DFT results

Task: estimate the DFT (PBEsol) result for tetragonal Co2NiAg (space group I4/mmm, tetragonal).
Answer: density of states within about 0.4 eV of the Fermi level 1.284 states/eV per atom, spin polarisation near the Fermi level -74.23 % and largest spin moment on one atom 1.745 μB

Q: What does HSE06 hybrid DFT give for a neutral Si monovacancy (V_Si) (5-fold site) in tetragonal YIrPtSi2 (space group P4/nmm, tetragonal) (40-atom simulation cell, with respect to the elemental phases) (remark: doubtful: it includes the strain energy of another functional's geometry)?
A: The defect formation energy is 4.3 eV.

Q: What does PBEsol+D3(BJ) give for the monoclinic RbCaBrI2(010) surface (space group P21/m, monoclinic) (6.9-Å-thick slab) (remark: doubtful: it includes the strain energy of another functional's geometry)?
A: The surface energy is 0.4 J/m².

Task: estimate the MACE-MPA-0 (machine-learned potential) result for the zeta-Ti4N3(11-20) surface (5.9-Å-thick slab).
Answer: surface energy 2.4 J/m²

Q: What does HSE06 hybrid DFT give for Fe incorporated on the Ca sublattice (Fe_Ca) in scheelite-type CaMoO4 (space group I41/a, tetragonal) (1 of 4 replaced)?
A: The computed widest gap near the Fermi level is 3.311 eV, the computed gap between filled and empty levels is 3.311 eV, the net spin moment of the cell is 4 μB and the largest spin moment on one atom is 3.736 μB.
When undoped CaMoO4 (I41/a) is measured, the band gap is 3.87 eV (powder, optical band gap).

Task: estimate the PET-OMAD-S (machine-learned potential) result for MgSc2Zn (space group Fm-3m) (remark: without LO-TO splitting).
Answer: top optical phonon 277 cm⁻¹

Q: What does r2SCAN meta-GGA give for a neutral Cl vacancy in Rb5H3Cl2 (space group C2/m) (30-atom cell, from the pure elements)?
A: The defect formation energy is 4.8 eV.

Q: What does BEEF-vdW give for the orthorhombic Pt5Cu2Ga(100) surface (space group Pbam, orthorhombic) (10.7-Å-thick slab)?
A: The density of states within about 0.2 eV of the Fermi level is 0.722 states/eV per atom.

Task: estimate the r2SCAN meta-GGA result for Cu incorporated on the Mn sublattice (Cu_Mn) in tetragonal MoMnFeAl (space group P4mm, tetragonal) (1 of 8 replaced).
Answer: lattice constant a 2.926 Å, lattice constant c 5.820 Å, mean distance from the doped site to its 14 nearest neighbours 2.718 Å and change in volume per atom 0.271 %

Q: What does rev-vdW-DF2 give for trigonal Rh2Co3Ni (space group P3m1, trigonal)?
A: The net moment is 1.0 μB per atom.

Task: estimate the HSE06 hybrid DFT result for the monoclinic LaN2(010) surface (space group C2/c, monoclinic) (4.1-Å-thick slab) (remark: doubtful: it includes the strain energy of another functional's geometry).
Answer: surface energy 1.1 J/m²

Task: estimate the LDA (VWN) result for a sheet of SnS2.
Answer: computed band gap 1.5 eV

Q: What does AM05 give for Bi substituting for Si (site 3 of 3) in Mg9Si5 (space group P63/m) (1 in 10)?
A: The density of states within about 0.4 eV of the Fermi level is 0.226 states/eV per atom.

Q: What does WC give for Hf incorporated on the Y sublattice (Hf_Y) in fergusonite YNbO4 (1 of 8 replaced) (remark: doubtful: the moment doesn't fit the electron count, so bands are partly filled on this k-mesh)?
A: The computed widest gap near the Fermi level is 3.380 eV and the computed gap between filled and empty levels is 0.000 eV.
When undoped YNbO4 (C2/c) is measured, the band gap is 4.1 eV (powder, absorption edge and luminescence excitation).

Task: estimate the r2SCAN meta-GGA result for cubic Cs2CeCl6 (space group Fm-3m, cubic).
Answer: volume 34 Å³ per atom
Experiment gives Cs2CeCl6 (P-3m1) a volume of 32.48 Å³/atom (diffraction).

Task: estimate the HSE06 hybrid DFT result for corundum-type In2S3.
Answer: computed widest gap near the Fermi level 1.430 eV and computed gap between filled and empty levels 1.430 eV
Experimentally, In2S3 (I41/amd) has a band gap of 2.1 eV.